Simulation summary

orthorhombic tantalum(V) nitride, compare: elements; BEEF-vdW; DFT formation energy E_form (BEEF-vdW): -0.984 eV per atom; formation energy uncertainty from the BEEF-vdW ensemble: 0.224 eV per atom; vs expt.: formation enthalpy -849.8 kJ/mol (powder, high-temperature oxide melt drop solution calorimetry)